DFT results

r²SCAN predicts that Au3BiS4 [I-42m] has an electronic DOS in a window of about ±0.2 eV centered on the Fermi energy of 0.619 states/eV per atom.
MS0 gives IrRuGe$_{4}$ [#123] an electronic DOS in a window of about ±0.2 eV centered on the Fermi energy of 0.657 states/eV per atom.
PBEsol predicts that MgCeSn [#139] has an electronic DOS in a window of about ±0.2 eV centered on the Fermi energy of 2.813 states/eV per atom, an electron spin polarization in an energy window around E$_{F}$ of 75.52 % and a largest single-site spin moment (m$_{max}$) of 0.745 μB. Experiment gives MgCeSn (Pnma) an ordered moment of 1.45 μB (for Ce, 2 K, neutron powder diffraction).
TM predicts that ordered Sn$_{0.5}$Ge$_{0.5}$ [#216] (at p = 1.5 GPa) has an electronic DOS in a window of about ±0.2 eV centered on the Fermi energy of 0.017 states/eV per atom.
BLYP gives VAu$_{3}$ [#139] (remark: not the ground state) an electronic DOS in a window of about ±0.2 eV centered on the Fermi energy of 1.075 states/eV per atom, a ⟨v$_{F}$⟩ of 2.537 10⁵ m/s, an electron spin polarization in an energy window around E$_{F}$ of 55.21 % and a largest single-site spin moment (m$_{max}$) of 2.314 μB.
rev-vdW-DF2 predicts that Ta$_{2}$V$_{3}$ [#69] has an electronic DOS in a window of about ±0.2 eV centered on the Fermi energy of 1.391 states/eV per atom.
vdW-DF2 gives mercuric oxide [#160] (constrained to the CdO lattice) an electronic DOS in a window of about ±0.2 eV centered on the Fermi energy of 0.119 states/eV per atom.
mBEEF predicts that Sc$_{3}$Si [#221] (constrained to the Sc$_{3}$Ga lattice) has an electronic DOS in a window of about ±0.2 eV centered on the Fermi energy of 1.901 states/eV per atom and a ⟨v$_{F}$⟩ of 2.161 10⁵ m/s.